First-principles data

Within r2SCAN, La2IrZn (P21/m) is found to have a maximum ρλ over the transport axes of 19.9 ×10⁻¹⁶ Ω m². Al8CuIr2 (Immm) was studied in r2SCAN, where its Ir 5d PDOS at E_F (states/eV/Ir atom) equals 0.14, its Cu 3d PDOS at E_F (states/eV/Cu atom) equals 0.087 and its Al 3p PDOS at E_F (states/eV/Al atom) equals 0.14. NpCdF6 (Fm-3m) was studied in r2SCAN+U, where its atomic volume equals 21 Å^3/atom. PtCdBa3O6 (R-3c) was studied in r2SCAN, where its number of electrons in occupied 2p states per O atom equals 5.2 and its VBM-referenced center of mass of the occupied O 2p partial DOS equals -2.51 eV. Within r2SCAN, ZrNbSn (I4/mmm) is found to have a Fermi-level DOS including spin-orbit effects of 0.51 per eV per atom. YbKSiS4 (P21) was studied in r2SCAN, where its atomic volume equals 25 Å^3/atom. Experiment gives it a volume of 24.10 Å³/atom (298 K, diffraction). Within r2SCAN, K3CaP2O8 (C2/m) is found to have a μ_0M_s of 0.056 T. GdHSe (P-6m2) was studied in r2SCAN, where its total magnetic moment per atom equals 0.0 μB/atom. Within r2SCAN, C13H11NO5 (P-1) is found to have a r2SCAN gap without SOC of 2.25 eV. Within r2SCAN, V5GaGe2 (I4/mcm) is found to have an atomic volume of 14 Å^3/atom. Ga2In2MgBa (P-3m1) was studied in r2SCAN, where its Re ε_r at 633 nm wavelength equals -13 and its imaginary part of the dielectric constant at a wavelength of 633 nm equals 23. BeK4P2 (R-3m) was studied in r2SCAN+rVV10, where its electron density-of-states effective mass equals 0.33 mₑ, its effective density of states in the conduction band at 300 K equals 4.7e+18 per cm³, its gap to the next-higher conduction band equals 1.71 eV, its hole effective mass equals 4.6 mₑ, its m_h* (DOS) equals 15 mₑ and its VB effective density of states at 300 K equals 1.4e+21 per cm³. Within r2SCAN, Nb6GaGe (Pm-3) is found to have a shear modulus of 55.4 GPa, an E of 151 GPa, a Poisson's ratio (μ) of 0.36, a ρ of 8.49 g cm⁻³, a B of 179 GPa and a Ranganathan–Ostoja-Starzewski anisotropy index of 0.15. Within r2SCAN, CoMg4 (Ibam) is found to have a second-order elastic constant C11 of 62.4 GPa, a second-order elastic constant C12 of 34.2 GPa, a second-order elastic constant C13 of 24.1 GPa, a second-order elastic constant C22 of 112 GPa, a second-order elastic constant C23 of 9.9 GPa and a second-order elastic constant C33 of 125 GPa. Within r2SCAN, Fe2CsCl8 (C2/m) is found to have an average spin moment per Fe atom including induced moments of 4.48 μ_B. YIr3B2 (P6/mmm) was studied in r2SCAN, where its shear modulus equals 134 GPa, its E equals 343 GPa, its Poisson's ratio (μ) equals 0.28, its ρ equals 14.2 g cm⁻³, its B equals 263 GPa and its Ranganathan–Ostoja-Starzewski anisotropy index equals 0.46. NpNa2K2O4 (C2/m) was studied in HSE06, where its theoretical E_g (direct) equals 1.92 eV. Within r2SCAN, ZnAu6Pd5 (Cmmm) is found to have an average imaginary part of the interband relative permittivity (800–2500 nm) of 26. C24H32N2O4 (P-1) was studied in r2SCAN+rVV10, where its hole effective mass at 6 degrees from the crystallographic a direction equals 3.1 mₑ, its effective mass of holes at 6° to the ac-plane normal equals 13 mₑ and its hole effective mass at 3° from the normal to the ab plane equals 40 mₑ. CuNi5Co2 (Immm) was studied in r2SCAN, where its average imaginary part of the interband relative permittivity (800–2500 nm) equals 49. The 193Ir Mössbauer spectrum of IrTi4Sb2 (I4/mcm) was studied in r2SCAN, where its isomeric shift of iridium referred to Ir metal equals 2.44 mm/s. Within r2SCAN, GaRuCu2 (P4/mmm) is found to have a bulk modulus B of 181 GPa. Ta2Ba3O7 (I4/mmm) was studied in r2SCAN, where its Ba 5d PDOS at E_F (states/eV/Ba atom) equals 0.13, its Ta 5d PDOS at E_F (states/eV/Ta atom) equals 0.99 and its O 2p PDOS at E_F (states/eV/O atom) equals 0.044. Within r2SCAN, CeLi2P2 (P-3m1) is found to have a number of electrons in occupied 5d states per Ce atom of 2.3, a number of electrons in occupied 4f states per Ce atom of 1.0, a VBM-referenced center of mass of the occupied Ce 4f partial DOS of -0.44 eV, a number of electrons in occupied 3p states per P atom of 4.1 and a VBM-referenced center of mass of the occupied P 3p partial DOS of -1.20 eV. Within r2SCAN+rVV10, C22H24Cl2Cu2F2N4O12 (P-1) is found to have a number of electrons in occupied 2p states per C atom of 2.6, a VBM-referenced center of mass of the occupied C 2p partial DOS of -5.79 eV, a number of electrons in occupied 2p states per O atom of 4.7, a VBM-referenced center of mass of the occupied O 2p partial DOS of -4.34 eV, a number of electrons in occupied 3p states per Cl atom of 1.4 and a VBM-referenced center of mass of the occupied Cl 3p partial DOS of -8.59 eV. V4CuS8 (F-43m) was studied in r2SCAN, where its atomic volume equals 17 Å^3/atom. Within r2SCAN+rVV10, ScLiPo2 (P-3m1) is found to have an energy offset between the first and second valence bands of 0.00 eV. Within r2SCAN, Ag2Au2Ge (C2/m) is found to have an average Bader charge of Ag of 0.17 e, an average Bader charge of Au of -0.33 e and an average Bader charge of Ge of 0.33 e. Within r2SCAN, YNbGe (P4/nmm) is found to have an average imaginary part of the interband relative permittivity (800–2500 nm) of 16. CuAg2Na2Cl6 (C2/m) was studied in HSE06, where its highest Cu on-site moment magnitude within atom-centered spheres equals 0.68 μ_B. PbFe3P4O14 (P21/c) was studied in r2SCAN+U, where its V_zz at the Pb nucleus equals -8.39 ×10²¹ V/m² and its lead electric field gradient (EFG) asymmetry parameter equals 0.84. CsSbClF3 (I-42m) was studied in r2SCAN, where its formation energy relative to the convex hull equals 0.0 meV per atom, its cohesive energy of the solid equals 3.65 eV/atom, its ρ equals 4.02 g cm⁻³ and its formation energy E_f calculated with spin–orbit coupling (SOC) equals -2.451 eV/atom. When it is measured, the density is 3.98 g/cm³ (single crystal).